Computed values

We ran HSE on cubic ThO₂ (thorium(IV) oxide) [Fm3̄m, #225] and found that its calculated least direct gap is 6.23 eV and its calculated band gap with spin-orbit coupling is 6.10 eV. As measured, it has a band gap of 6.0 eV (fluorite) and a band gap of 5.4 eV (fluorite (cubic), single crystal, spectroscopic ellipsometry).
When trigonal AlGeTe₃ [P3̄1m, #162] is calculated with HSE06+D3, the calculated least direct gap is 1.55 eV, the density is 5.78 g/cm³ and the energy above competing phases is -18 meV/atom.